1. ordered ZnS0.75Te0.125Se0.125 (space group Pm, #6): r2SCAN ⟨d⟩ from the Zn site to its 4 NNs 2.391 Å
2. CuAl2GeO6 (space group P-3m1, #164): LDA density of states N(E) averaged over approximately EF ± 0.2 eV 0.506 states/eV per atom, highest spin moment of any atom 0.000 μ_B
3. Ga8P7Sb (space group I-42m): r2SCANh calculated E_gap 1.97 eV
4. TiNbMn2 (space group P4/mmm, #123): PBEsol mass per unit volume 7.836 g/cm³, ⟨dNN⟩ 2.579 Å, a 2.988 Å, cell length c 5.948 Å, ⟨d⟩ from the Ti site to its 8 NNs 2.575 Å
5. KF2H (space group R-3m): PBEsol (remark: without LO-TO splitting) highest phonon wavenumber at q = 0 (without LO–TO splitting) 1652 cm⁻¹; vs measured: KF2H (I4/mcm): highest zone-centre phonon = 1450 cm⁻¹ (infrared absorption between 90 and 293 K)
6. Li2TaNbO6 (space group R3): r2SCAN directional harmonic mean hole mass ⟨1/mh*⟩⁻¹ 1.920 m0
7. Ga7P2As3Sb2 (space group Cm, #8): r2SCAN a 29.00 Å, lattice parameter b 4.059 Å, cell length c 5.726 Å, mass per unit volume 5.119 g/cm³, ⟨dNN⟩ 2.442 Å, β (conventional cell) 101.4 deg
8. BiTl2FeO6 (space group P1), spins up-up-down: r2SCAN magnetic moment per atom 0.17 μB per atom
9. Nb4ReMo (space group Cmmm, #65), at 1.5 GPa: r2SCAN V/N 16.8 Å3/atom
10. C5H5NO3S (space group P21/c, #14), at 6 GPa: LAK calculated E_gap 3.23 eV
11. ZnO (space group P3m1, #156), +1.2% biaxial strain in the (0001) plane: PBEsol effective mass of electrons 0.12 m0; vs measured: unstrained ZnO (wurtzite, P63mc): electron mass = 0.24 m_e
12. ordered NbSe0.5S0.5 (space group Pmm2, #25), Pmm2 order with 25% unlike pairs: PBEsol V/N 16.2 Å3/atom